DFT results

CrBrCl (No. 31) by r2SCAN+rVV10 => formation energy -1.20 eV/atom
Rb5Mn3F14 (No. 139) by r2SCAN+U => formation energy -2.96 eV/atom
C14 zirconium dialuminide by PBE => formation energy -0.54 eV/atom; vs lab value: formation enthalpy -168.9 kJ/mol (C14 Laves, MgZn2 type (hP12), 298 K, solution calorimetry in liquid Al)
CoNi2Al4 (No. 123) by r²SCAN => formation energy -0.52 eV/atom
Li4MnO4F (No. 82) by HSE06 => formation energy -2.06 eV/atom
Ba2Mn3As4 (No. 65) by r²SCAN => formation energy -0.98 eV/atom
LaBO3 (lanthanum borate) (No. 160) by r²SCAN => formation energy -3.26 eV/atom
Mo2O5 (molybdenum pentoxide) (No. 15) by r2SCAN+U => formation energy -1.92 eV/atom